Calculated properties

rhombohedral KNdSe2 (R-3m)
functional: hybrid DFT (HSE06)
average volume per atom: 31 A^3/atom

tetragonal Y2ZrP3 (I4/mmm), +1% isotropic strain within the (001) plane
functional: DFT (PBEsol)
average volume per atom: 21 A^3/atom

monoclinic Ag2SiSe3 (P21/c), -2.4% strain applied along the [010] axis
functional: hybrid DFT (HSE06)
average volume per atom: 25 A^3/atom

rhombohedral Pb2MgSnTe4 (R-3m)
functional: hybrid DFT (HSE06)
average volume per atom: 32 A^3/atom

monoclinic Cs2HfCl4Br2 (C2/m), +3% isotropic strain within the (100) plane
functional: vdW-DF3-opt1
average volume per atom: 32 A^3/atom

rhombohedral PdCu (R-3m)
functional: DFT (PBEsol)
average volume per atom: 13 A^3/atom
experiment: PdCu (Pm-3m): volume = 13.34 Å³/atom (diffraction)

orthorhombic La3LuSe4F4 (Imm2)
functional: DFT (r2SCAN)
average volume per atom: 25 A^3/atom

Al4AsSb3 (P-4m2), -1% uniaxial strain along [100]
functional: DFT (LDA)
average volume per atom: 27 A^3/atom